AlNi₂Ca in No. 194 by fully quasi-harmonic phonons in HSE06 (with r2SCAN's k-mesh correction) → mean linear thermal expansion at 300 K in the full quasi-harmonic approximation by HSE06 12.5 10⁻⁶/K
HfSiO₄ in No. 141 by fully quasi-harmonic phonons in HSE06 (with r2SCAN's k-mesh correction) → mean linear thermal expansion at 300 K in the full quasi-harmonic approximation by HSE06 2.9 10⁻⁶/K; vs measured: linear thermal expansion coefficient = 3.6 10⁻⁶/K (298 to 1573 K, XRD)